{"formula": "CoCu3N", "sg": "R3m", "case": "with the lattice vectors of Ni3CoN", "xc": "LDA", "theoretical VBM–CBM gap [eV]": 0.00}
{"formula": "indium phosphate (InPO4)", "sg": "P3_121", "xc": "PBEsol", "static relative permittivity": 9.7}
{"formula": "CuO2Pb", "case": "2D slab", "xc": "PBE", "avg. NN distance rNN [Å]": 2.063, "height difference Δz between the highest and lowest atoms [Å]": 1.612, "cell length a [Å]": 3.892, "average distance from the Pb site to its 4 nearest neighbors [Å]": 2.324}
{"formula": "P2PbSn", "sg": "R3m", "xc": "PBEsol", "conduction-band effective mass [m_0]": 0.37}
{"formula": "H2O2Zn", "case": "2D slab, +1% in-plane biaxial strain", "xc": "r2SCAN", "min. optical phonon freq. at Γ (imag. as negative) [cm-1]": 224.8}
{"formula": "Ge2InSbTe5", "sg": "P3m1", "case": "with the lattice vectors of Ge2SbGaTe5", "xc": "SCAN", "theoretical VBM–CBM gap [eV]": 0.00}
{"formula": "AlIn5P6", "sg": "Cm", "case": "-1.5% [001] uniaxial strain", "xc": "HSE06@PBE", "theoretical VBM–CBM gap [eV]": 1.63}
{"formula": "Au6CTe", "sg": "P-6m2", "xc": "PBE", "density [g/cm³]": 13.68, "cell length a [Å]": 4.705, "cell parameter along the c axis [Å]": 8.366, "mean first-shell distance at the Au site [Å]": 2.868}
{"formula": "rhombohedral barium titanate", "sg": "R3m", "case": "-1% [0001] uniaxial strain", "xc": "rigid-ion Morse (force field)", "remark": "doubtful", "atomic volume [A^3/atom]": 12.7, "experiment": "unstrained BaTiO3 (R3m): volume = 12.84 Å³/atom (diffraction)"}
{"formula": "Hf3O8Sn", "sg": "Amm2", "xc": "SevenNet-l3i5 (machine-learned potential)", "formation enthalpy [eV atom⁻¹]": -2.99}
{"formula": "MgTl3", "sg": "P6_3/mmc", "case": "+1.5% [11-20] uniaxial strain", "xc": "PET-OMAD-S (machine-learned potential)", "strain energy per atom [meV atom⁻¹]": 0.321, "uniaxial stress (tension positive) [GPa]": 0.241}
{"formula": "Mg2Cd3Zn3O8", "sg": "P3m1", "case": "+1.2% biaxial strain in the (11-20) plane", "xc": "SevenNet-0 (machine-learned potential)", "atomic volume [A^3/atom]": 14.2}